Computed values

orthorhombic AlBN2 (Pmc21, No. 26), at a pressure of 2 GPa / PET-OMat-S (machine-learned potential) / volume 8.1 Å³ per atom
B1 TaC / LDA / volume 10.8 Å³ per atom; vs measured: volume 11.04 Å³/atom (diffraction)
Li2ClI (I-42d) / vdW-DF3-opt1 / volume 25.3 Å³ per atom
Ag2ZnSiTe4 (I-42m) / r2SCAN+D3(BJ)-ATM / volume 29.5 Å³ per atom